| crystal | symmetry | system | theory | remark | result | lab value |
|---|---|---|---|---|---|---|
| HfZr$_{2}$S$_{2}$Se$_{2}$Te$_{2}$ | C2, monoclinic | - | PET-OMat-S (machine-learned potential) | doubtful: it includes the strain energy of another functional's geometry | E$_{f}$ -1.26 eV per atom | - |
| ferroelectric LiTaO3 | R3c | (11-20) surface, 5.1 Å film | RPBE | - | surface energy per unit area 0.84 J m-2 | - |
| CrSiTeS$_{2}$ | - | sheet | DFT-LDA | not the ground state | net spin moment 0.60 μB per atom | - |
| α-cristobalite-like carbon dioxide | - | (001) surface plane, 4.2 Å thick film | BLYP | - | electron affinity (EA) 3.76 eV | - |
| CoPtGeSi | P2$_{1}$, monoclinic | (100) surface plane, 9.6 Å thick film | DFT (PBE) | - | surface energy per unit area 0.69 J m-2 | - |
| ε-gallium selenide | - | sheet, 1L | r²SCAN+D3(BJ) | - | ionization energy 6.14 eV | GaSe (P-6m2): ionisation energy 5.4 eV (ultraviolet photoemission in ultrahigh vacuum) |
| A7 antimony | - | (11$\bar{2}$0) surface plane, 4.4 Å thick film | DFT (PBE) | - | density of states within about 0.2 eV of the Fermi energy 0.311 states/eV per atom | - |
| Cd$_{4}$S$_{3}$Te | R$\bar{3}$m, rhombohedral | In replacing Cd (next to 6 S), substituted fraction x = 1/16 | r²SCAN+D3(BJ) | - | density of states within about 0.4 eV of the Fermi energy 0.102 states/eV per atom | - |
| Zr$_{2}$SnGeSi$_{2}$N$_{8}$ | Pm, monoclinic | - | DFT-LDA | - | electron band mass 0.93 m_0 | - |
| HfSnO$_{4}$ | Cmmm, orthorhombic | - | HSE06@PBE | - | calculated band-gap energy 4.18 eV | - |
| RhPb$_{2}$ | I4/mcm, tetragonal | (101) surface plane, 4.4 Å thick film | DFT (PBEsol) | - | density of states within about 0.2 eV of the Fermi energy 0.830 states/eV per atom | - |
| Bi$_{2}$TeSe | R$\bar{3}$m, rhombohedral | (11$\bar{2}$0) surface plane, 9.4 Å thick film | DFT (PBEsol) | - | average nearest-neighbour interatomic distance 2.892 Å; film thickness (nucleus to nucleus) 7.072 Å; shortest interatomic distance d$_{min}$ 2.777 Å | - |
| ZnCd$_{2}$Hg$_{3}$S$_{3}$Te$_{3}$ | Cm, monoclinic | (010) surface plane, 6.5 Å thick film | DFT (r2SCAN) | - | ionization energy 5.56 eV | - |
| dicalcium nitride | R$\bar{3}$m, rhombohedral | (11$\bar{2}$0) surface plane, 7.1 Å thick film | CHGNet 0.3.0 (machine-learned potential) | - | surface energy per unit area 0.48 J m-2 | - |
| SnPtS$_{4}$ | P3m1, trigonal | neutral Pt antisite on the S site (site 4 of 4), 24-atom supercell | HSE06@PBE | doubtful: the step to a band edge, which was taken from another method's bands, may not hold here | calculated largest spacing between adjacent energy levels near the Fermi level 0.862 eV; calculated E$_{LUMO}$ − E$_{HOMO}$ 0.862 eV | - |
| SnSi$_{5}$C$_{4}$Ge$_{2}$ | P3m1, trigonal | - | GFN1-xTB (tight binding) | - | density of states within about 0.4 eV of the Fermi energy 0.143 states/eV per atom | - |
| Al$_{2}$TeSe | P6$_{3}$mc, hexagonal | As replacing Se, substituted fraction x = 1/8 | HSEsol | doubtful | net spin magnetic moment per cell 0.500 μ_B; maximum spin magnetic moment on a single atom 0.116 μ_B | - |
| WMoS2Se2 | Pm | sheet, 1 layer | r²SCAN+rVV10 | - | calculated band-gap energy 1.74 eV | WMoS2Se2 (alloy, P63/mmc): optical gap 1.74 eV (nanostructure, UV-Vis absorbance) |
| rhombohedral GeBiSbTe4 | R3m | - | rVV10 | - | electron band mass 0.09 m_0 | - |
| LaGe$_{2}$TaO$_{8}$ | I$\bar{4}$m2, tetragonal | - | DFT (PBE) | - | C44 49.59 GPa; highest Gamma-point phonon wavenumber of the calculated cell 836.5 cm-1; ν$_{H}$ 0.330; polycrystalline longitudinal sound velocity 6.224 km s⁻¹; transverse acoustic velocity v$_{T}$ in polycrystalline form 3.133 km s⁻¹; θ$_{D}$^el 444.3 K | - |
| Sn$_{2}$GeSiO$_{8}$ | Cmm2, orthorhombic | neutral Sn vacancy (site 1 of 2), 24-atom supercell | DFT-LDA | - | average outward displacement of the defect's nearest neighbors 0.067 Å; maximum host-atom displacement 0.122 Å | - |
| Zn2Ge2AsP3 | C2 | - | DFT (PBE) | - | average volume per atom 21.2 Å3/atom | - |
| AlCu | Pmmn, orthorhombic | (001) surface plane, 15.5 Å thick film | PBE+D4 | - | calculated band-gap energy 0.00 eV | bulk AlCu (C2/m): band gap 0 eV (metallic, no gap) |
| zinc blende cadmium selenide | - | neutral Se self-interstitial, 32-atom supercell | DFT (PBEsol) | - | maximum host-atom displacement 1.268 Å | - |